When Mn3P2 in C2/m is calculated with r2SCAN+rVV10, the formation energy per atom is -0.58 eV/atom.
We ran r2SCAN+U on CuVF₃ in P4mm, No. 99 and found that its maximum local magnetic moment is 1.76 μB, its spontaneous magnetization is 0.00 T, its magnitude of the spin polarization at the Fermi level is 0.00 % and its ferromagnetic stabilization energy relative to the lowest competing magnetic order is -38 meV per magnetic atom.
When ZrTiGe₂N₅ in P3m1, No. 156 is calculated with r2SCAN, the volumetric mass density is 5.62 g/cm3, the formation energy ΔEcp relative to the most competing phases is 102 meV atom⁻¹, the crystal binding energy relative to isolated atoms is 5.56 eV/atom and the D(EF) is 0.14 per eV per atom.
When the Mn₂Ni₂GaAs (101) surface in P2₁/m, No. 11 is calculated with r2SCAN, the surface formation energy is 1.19 J/m2.
When Ta₄Fe₄Ru₄Al₃Sn in P4̄3m, No. 215 (double counting: fixed, bands: pbesol, kelvin: 600) is calculated with PBEsol+DMFT at 600 K with a fixed double counting, paramagnetic, the DMFT spectral gap in the paramagnetic state is 0.0 eV, the m*/m_DFT from DMFT is 1.48, the DMFT-calculated electronic heat capacity coefficient per f.u. is 28.2 mJ/(mol K²), the largest long-lived local moment along one axis in paramagnetic DMFT is 0.36 μB and the largest instantaneous local magnetic moment along one axis from DMFT is 1.70 μB.
When Ga7Ge2 in C2/m is calculated with r2SCAN, the formation energy per atom is 0.05 eV/atom.
We ran r2SCAN on Bi₂O₃ in P3, No. 143 and found that its shear elastic modulus is 9 GPa and its Young's modulus E is 22 GPa. Experimentally, Bi2O3 (β (tetragonal)) has a Young's modulus of 90 GPa (490 nm film on fused quartz, (021) oriented, nanoindentation).
We ran r2SCAN+U+rVV10 on FeSb3O6 in P63/mmc and found that its maximum local magnetic moment is 3.91 μB, its spontaneous magnetization is 0.00 T and its ferromagnetic stabilization energy relative to the lowest competing magnetic order is -68 meV per magnetic atom.
We ran r2SCAN on the (001) surface of MnFeAs in Cmc21 and found that its surface formation energy is 0.86 J/m2.
When Hf4PtSi5 in C2/m is calculated with r2SCAN, the formation energy per atom is -0.75 eV/atom.
When Tl₂In₂Se₃ in P2₁/c, No. 14 is calculated with HSE06+D3, the net magnetic moment μ is 0.00 μB per atom.
When NiS₂ in P3̄m1, No. 164 is calculated with r2SCAN+rVV10, the net magnetic moment μ is 0.00 μB per atom.
We ran r2SCAN+rVV10 on MgCoS₂ in P6₃/mmc, No. 194 and found that its net magnetic moment μ is 0.00 μB per atom.
When BaSnRuO₅ in R3̄m, No. 166 is calculated with r2SCAN, the volumetric mass density is 7.11 g/cm3, the formation energy ΔEcp relative to the most competing phases is 54 meV atom⁻¹, the crystal binding energy relative to isolated atoms is 5.16 eV/atom and the D(EF) is 0.07 per eV per atom.
When Mg₃IrO₆ in P3̄1c, No. 163 is calculated with r2SCAN, the formation energy per atom is -1.99 eV/atom.
We ran AFQMC on the volume (with the RPA's size correction) on ordered BeTe₀.₇₅Se₀.₂₅ in P4̄m2, No. 115 and found that its B0 (AFQMC) is 67 GPa, its V0 (AFQMC) is 20.92 A^3/atom and its relative change in cell volume on going from DFT to auxiliary-field QMC is -1.4 %.
We ran r2SCAN+rVV10 on BaV₂OTe₂ in P4/mmm, No. 123 and found that its formation energy per atom is -1.55 eV/atom.
When ZnGa2SiS6 in C2 (no spin) is calculated with r2SCAN+rVV10, the calculated minimum direct band gap is 2.61 eV.
When Ho₄Ga₂AlSi₂ in P6₃/mmc, No. 194 is calculated with r2SCAN, the formation energy per atom is -0.59 eV/atom.
We ran r2SCAN+U on CaMnO(SeO₃) in Pnma, No. 62 and found that its formation energy per atom is -1.98 eV/atom.
When Ca₂Y₂O₅ in R3̄m, No. 166 is calculated with r2SCAN, the atomic volume is 13.9 A^3/atom.
When CuFe₂Cl₆ in Cc, No. 9 is calculated with r2SCAN+U+rVV10, the maximum local magnetic moment is 3.54 μB, the spontaneous magnetization is 0.00 T and the ferromagnetic stabilization energy relative to the lowest competing magnetic order is -14 meV per magnetic atom.
When Ca3AsP in Ibca is calculated with HSE06, the calculated minimum direct band gap is 2.34 eV.
When NiO in P6₃/mmc, No. 194 is calculated with r2SCAN+U, the atomic volume is 9.2 A^3/atom. When NiO (Fm-3m) is measured, the volume is 9.11 Å³/atom (diffraction).